{"compound": "RbYV2O6", "space_group": "P4/mmm", "method": "PBE", "magnetization M [Bohr magnetons per atom]": 0.2}
{"compound": "ScGa3Al2As6", "space_group": "P3m1", "method": "PBEsol", "crystallographic density Dx [g/cm³]": 4.455, "avg. NN distance rNN [Å]": 2.468, "unit-cell parameter a [Å]": 4.021, "lattice constant c [Å]": 20.17, "⟨dNN⟩ (As site, 4-fold coordination) [Å]": 2.484}
{"compound": "TiSi3C4", "space_group": "P3m1", "system": "under biaxial strain of +0.8% in the (0001) plane", "method": "PET-MAD-S 1.6+D3(BJ) (machine-learned potential)", "total energy per atom referenced to zero strain [meV atom⁻¹]": 2.197, "average in-plane stress (tensile positive) [GPa]": 3.986}
{"compound": "PdPtTe2", "space_group": "Pmmm", "method": "WC", "density of states N(E) averaged over approximately EF ± 0.2 eV [states/eV per atom]": 0.190, "mean carrier speed at the Fermi energy [10⁵ m/s]": 5.227}
{"compound": "ScGaCu2O4", "space_group": "P-3m1", "system": "shear strain of +3.6% between the [11-20] and [0001] directions", "method": "PBEsol", "computed band gap Eg [eV]": 1.0}
{"compound": "RbW2O6", "space_group": "Fm-3m", "system": "+3% biaxial strain in the (001) plane, other dimensions held", "method": "PBEsol", "avg. NN distance rNN [Å]": 2.060, "min. O–1NN distance [Å]": 1.940, "maximum first-shell bond length around oxygen [Å]": 1.999}
{"compound": "face-centered cubic W", "method": "PBEsol", "density of states N(E) averaged over approximately EF ± 0.2 eV [states/eV per atom]": 1.262, "mean carrier speed at the Fermi energy [10⁵ m/s]": 4.912}
{"compound": "Rh4CuZnO8", "space_group": "F-43m", "method": "MACE-MPA-0 (machine-learned potential)", "bulk modulus [GPa]": 158}
{"compound": "LaTaO4", "space_group": "P-4m2", "system": "on the lattice of YTaO4", "method": "PBEsol", "directional harmonic mean hole mass ⟨1/mh*⟩⁻¹ [m_0]": 1.099}
{"compound": "ZnCd3S4", "space_group": "P-43m", "system": "keeping the Cd3ZnSe4 lattice", "method": "PBEsol", "Hill shear modulus [GPa]": 21.93, "isotropic Young's modulus in the Voigt–Reuss–Hill (VRH) scheme [GPa]": 53.94, "stiffness matrix element C11 [GPa]": 53.09, "stiffness matrix element C12 [GPa]": 23.36, "stiffness matrix element C44 [GPa]": 28.47}
{"compound": "PdNiLi4As4", "space_group": "C2/m", "system": "biaxially strained by +1% in the (001) plane, cell otherwise fixed", "method": "LDA", "computed band gap Eg [eV]": 0.0}
{"compound": "In2CO", "space_group": "P3m1", "method": "SevenNet-l3i5 (machine-learned potential)", "Hill shear modulus [GPa]": 37.13, "isotropic Young's modulus in the Voigt–Reuss–Hill (VRH) scheme [GPa]": 98.48, "stiffness matrix element C11 [GPa]": 172.7, "stiffness matrix element C12 [GPa]": 87.26, "stiffness matrix element C13 [GPa]": 73.65, "stiffness matrix element C33 [GPa]": 93.02}
{"compound": "rutile IrO2", "system": "under biaxial strain of -0.75% in the (001) plane", "method": "PET-OMat-S (machine-learned potential)", "total energy per atom referenced to zero strain [meV atom⁻¹]": 1.576, "average in-plane stress (tensile positive) [GPa]": -3.140}
{"compound": "ZnIn2S4", "system": "sheet", "method": "PBEsol", "remark": "doubtful", "electron work function [eV]": 6.5}
{"compound": "NbMoSe3Te", "space_group": "P3m1", "system": "+2% biaxial strain in the (0001) plane, other dimensions held", "method": "r2SCAN+D3(BJ)", "total energy per atom referenced to zero strain [meV atom⁻¹]": 9.829, "average in-plane stress (tensile positive) [GPa]": 3.617}
{"compound": "rock-salt LuSe", "space_group": "Fm-3m", "method": "PBE", "density of states N(E) averaged over approximately EF ± 0.2 eV [states/eV per atom]": 0.492, "mean carrier speed at the Fermi energy [10⁵ m/s]": 8.352, "Hill shear modulus [GPa]": 22.14, "isotropic Young's modulus in the Voigt–Reuss–Hill (VRH) scheme [GPa]": 61.01, "stiffness matrix element C11 [GPa]": 207.3, "stiffness matrix element C12 [GPa]": 21.42}
{"compound": "Ru2Ni", "space_group": "P-3m1", "method": "PW91", "computed band gap Eg [eV]": 0.0}
{"compound": "anti-Ruddlesden-Popper Ca4Sb2O", "system": "under biaxial strain of -3% in the (001) plane", "method": "r2SCAN", "lowest optical phonon frequency at Γ (imaginary shown as negative) [1/cm]": -37.29}
{"compound": "Nb3Ta2N5", "space_group": "P-6m2", "system": "under biaxial strain of +2.4% in the (0001) plane", "method": "PBEsol", "remark": "doubtful", "density of states N(E) averaged over approximately EF ± 0.2 eV [states/eV per atom]": 0.100}
{"compound": "In10CuMn3", "space_group": "P63/mmc", "method": "PBE", "magnetization M [Bohr magnetons per atom]": 0.0}
{"compound": "Ni9FeMn2", "space_group": "Cmmm", "system": "under biaxial strain of -2% in the (001) plane", "method": "MACE-MPA-0 (machine-learned potential)", "cell volume per atom [Å^3/atom]": 11}
{"compound": "FeSi-type RuGe", "method": "HSE06@PBE", "computed smallest valence-to-conduction band gap at the same k-point [eV]": 0.314, "experimental value": "band gap 0.15 eV (B20 cubic, ceramic, electrical resistivity)"}
{"compound": "rock-salt ZrN", "method": "r2SCAN", "stiffness matrix element C44 [GPa]": 127.6, "Poisson's ratio from the Hill-averaged bulk and shear moduli": 0.249, "polycrystalline longitudinal elastic wave velocity vl [km s⁻¹]": 8.121, "vt (polycrystal) [km s⁻¹]": 4.697, "Debye temperature from elastic constants [K]": 676.6, "experimental value": "C44 138 GPa (rock salt), Poisson's ratio 0.22 (sound velocity), Debye temperature 515 K (B1, calorimetric, computed per mole of metal atoms, not per mole of all atoms, low-temperature specific heat)"}
{"compound": "MoSe2", "system": "sheet, -0.5% biaxial strain in its plane", "method": "PBEsol", "electron affinity [eV]": 3.7}